Task: estimate the LCBOP (force field) result for C (space group Fd-3m) (biaxially strained by +3.6% in the (001) plane, cell otherwise fixed).
Answer: lowest Γ-point phonon frequency excluding acoustic modes (imaginary reported as negative) 781.9 cm-1

Task: estimate the SCAN result for vacancy-ordered double perovskite Cs2SnCl6 (at p = 0.5 GPa).
Answer: theoretical minimum direct band gap 3.050 eV
In experiments on Cs2SnCl6 (vacancy-ordered double perovskite, Fm-3m) at ambient pressure, the band gap is 3.9 eV.

Task: estimate the PBE+U result for Ca2CoAlO5 (space group Ima2).
Answer: net magnetic moment μ 0.00 μB per atom

Task: estimate the r²SCAN+D3(BJ) result for Hf3ZrS5Se3 (space group Cm).
Answer: unit cell dimension a 24.93 Å, lattice parameter b 3.684 Å, lattice parameter c 6.377 Å, density 5.997 g/cm3, mean distance to the closest neighbouring atom 2.573 Å and β angle of the conventional unit cell 104.5 degrees

Q: What does MACE-MPA-0+D3(BJ) (machine-learned potential) give for Al4HfTiO10 (space group Amm2) (remark: without LO-TO splitting)?
A: The highest-frequency Γ mode without LO–TO splitting is 859 cm-1.

Task: estimate the DFT-LDA result for Au.
Answer: density of states N(E) averaged over approximately E_F ± 0.2 eV 0.272 states/eV per atom, avg. Fermi velocity v_F 13.85 10⁵ m/s, Voigt–Reuss–Hill shear modulus 30.41 GPa, E_VRH 86.64 GPa, single-crystal elastic constant C11 207.8 GPa and single-crystal elastic constant C12 182.9 GPa
In experiments on it, the shear modulus is 27 GPa (polycrystal, pure, annealed), the Young's modulus is 79 GPa (annealed), the C11 is 194 GPa (single crystal) and the C12 is 157 GPa (fcc, single crystal, 298 K).

Q: What does MACE-MPA-0 (machine-learned potential) give for Ba2ZrTiO6 (space group P4/mmm)?
A: The ΔE_f is -3.28 eV/atom.

Task: estimate the HSE result for an isolated sheet of Cd2SSe.
Answer: electron affinity χ 4.10 eV

Task: estimate the GGA-PBEsol result for Y6CoBr10 (space group P-1) (-3% uniaxial deformation along [100]) (remark: doubtful: the cells may differ in a second way, such as a distortion that only some of them made, so their differences needn't come from the stated change).
Answer: mean atomic volume 29.5 A^3/atom

Q: What does DFT-LDA give for In2Ga3AlAs6 (space group P3m1) (+0.5% biaxial strain in the (0001) plane)?
A: The total energy per atom referenced to zero strain is 0.535 meV atom⁻¹ and the avg. in-plane stress (+ = tension) is 0.708 GPa.

Task: estimate the HSE06@PBE result for In2Ga4P5As (space group Cm) (uniaxially strained by -3.6% along [100], zero transverse strain).
Answer: theoretical minimum direct band gap 1.612 eV

Task: estimate the DFT-LDA result for TaRu3 (space group Pm-3m).
Answer: density of states N(E) averaged over approximately E_F ± 0.2 eV 1.154 states/eV per atom and avg. Fermi velocity v_F 4.685 10⁵ m/s

Q: What does GGA-PBEsol give for In3GaSe4 (space group I-42m)?
A: The mean atomic volume is 25.5 A^3/atom.

Task: estimate the SevenNet-0+D3(BJ) (machine-learned potential) result for rocksalt CdS (space group Fm-3m).
Answer: E − E_ZB 39.42 meV atom⁻¹

Q: What does GGA-PBEsol give for Na2Zn2CSe (space group P4mm) (uniaxially strained by +3% along [110], zero transverse strain)?
A: The total energy per atom referenced to zero strain is 4.392 meV atom⁻¹ and the uniaxial stress σ (positive in tension) is 2.678 GPa.

Q: What does rVV10 give for CoPS3 (space group C2) (remark: not the ground state)?
A: The mean atomic volume is 18.0 A^3/atom.

Q: What does PBE0@PBE give for Al4TeSeS2 (space group P3m1)?
A: The theoretical minimum direct band gap is 2.546 eV.

Q: What does GGA-PBEsol give for CoAg (space group R-3m) (at p = 12 GPa)?
A: The density of states at the Fermi level is 1.104 states/eV per atom, the avg. Fermi velocity v_F is 3.465 10⁵ m/s, the spin polarisation near the Fermi level is -76.09 % and the max. atomic spin moment m_s is 1.818 Bohr magnetons.

Task: estimate the AM05 result for NaHg3 (space group Pm-3m) (at the lattice parameters of NaPb3).
Answer: density of states N(E) averaged over approximately E_F ± 0.2 eV 0.305 states/eV per atom, single-crystal elastic constant C11 6.68 GPa, single-crystal elastic constant C12 -3.28 GPa and single-crystal elastic constant C44 1.93 GPa

Task: estimate the MACE-MPA-0 (machine-learned potential) result for Ge3Si (space group C2/m) (uniaxially strained by +3% along [001], zero transverse strain).
Answer: total energy per atom referenced to zero strain 8.414 meV atom⁻¹ and uniaxial stress σ (positive in tension) 3.851 GPa

Q: What does r²SCAN give for Ta3NbN4O4 (space group Cm) (+3% (001) biaxial strain) (remark: doubtful)?
A: The direction-averaged hole mass m_h (harmonic mean) is 2.155 m₀ and the total energy per atom referenced to zero strain is 33.51 meV atom⁻¹.

Task: estimate the PET-MAD-S 1.6+D3(BJ) (machine-learned potential) result for BiAsSe2Te (space group R3m).
Answer: mean atomic volume 27.5 A^3/atom

Task: estimate the r²SCAN+SOC result for ZrO2 (space group P42/nmc).
Answer: mean atomic volume 11.3 A^3/atom
Experimentally, it has a volume of 11.13 Å³/atom (diffraction).

Task: estimate the PET-OMAD-S (machine-learned potential) result for HfO2 (space group C2/m) (-0.8% (100) biaxial strain).
Answer: mean atomic volume 14.2 A^3/atom
In experiments on unstrained HfO2 (P21/c), the volume is 11.53 Å³/atom (diffraction).